First-principles data

NbTaP2 (Cm, no. 8)
functional: WC
formation energy per atom: -1.06 eV/atom

anatase-type SnO2 (I41/amd), +1.2% biaxial strain in the (001) plane
functional: PBEsol
remark: without LO-TO splitting
top zone-centre optical mode: 693 cm^-1
observed: unstrained SnO2 (rutile, P42/mnm): highest zone-centre phonon 782 cm⁻¹ (single crystal, B2g, Raman active)

InGaBN3 (I4mm)
functional: SevenNet-0 (machine-learned potential)
V/N: 10.4 A^3/atom

Mn4Y3LaO12 (P-42m, no. 111)
functional: r2SCAN
calculated k-mesh bandgap (can be wider than the actual bandgap, values under 0.1 eV given as 0): 0.00 eV

NiAs-type TiAs (P63/mmc), -0.8% biaxial strain in the (0001) plane
functional: PBE
density of states within about 0.2 eV of the Fermi energy: 0.846 states/eV per atom
mean carrier speed at the Fermi energy: 2.888 10⁵ m/s
E_strained − E_unstrained: 0.938 meV atom⁻¹
average of the two in-plane principal stresses (tension taken as positive): -1.109 GPa

GaYO3 (C2/m, no. 12)
functional: SevenNet-l3i5 (machine-learned potential)
V/N: 13.8 A^3/atom

Al2NiTa (I-4m2, no. 119), uniaxial [001] strain of -4.5%, laterally clamped
functional: MACE-MPA-0 (machine-learned potential)
E_strained − E_unstrained: 18.39 meV atom⁻¹
σ_uniaxial (tensile > 0): -9.099 GPa

Al2GaB2N5 (R3m, no. 160)
functional: SevenNet-l3i5 (machine-learned potential)
formation energy per atom: -0.82 eV/atom

Al5GaSb3As3 (Pm, no. 6), uniaxial [001] strain of +1.5%
functional: HSE06@PBE
calculated lowest direct bandgap: 1.139 eV

ZnCdO2 (Pmc21, no. 26), uniaxial [001] strain of +2%
functional: LDA
E_strained − E_unstrained: 1.580 meV atom⁻¹
σ_uniaxial (tensile > 0): 1.978 GPa

MoNbTe4, sheet
functional: r2SCAN+SOC
calculated electronic band gap: 0.00 eV

α-cristobalite SiO2
functional: HSE06@PBE
calculated lowest direct bandgap: 7.407 eV
observed: SiO2 (P42/mnm): optical gap 8.75 eV (single crystal, 290 K, optical absorption threshold)

NbWTi2Se8 (P3m1), at 6 GPa
functional: PBE+D3(BJ)
V/N: 18.9 A^3/atom

TaNbC2 (P-6m2)
functional: vdW-DF-C09
density of states within about 0.2 eV of the Fermi energy: 0.453 states/eV per atom
mean carrier speed at the Fermi energy: 6.005 10⁵ m/s

SnGe2Si2 (R3m, no. 160), (0001) plane strained biaxially by -2.4%
functional: GFN1-xTB (tight binding)
E_strained − E_unstrained: 9.739 meV atom⁻¹
average of the two in-plane principal stresses (tension taken as positive): -2.587 GPa

ReWSe2Te2 (P3m1, no. 156)
functional: optB88-vdW
density of states within about 0.2 eV of the Fermi energy: 0.537 states/eV per atom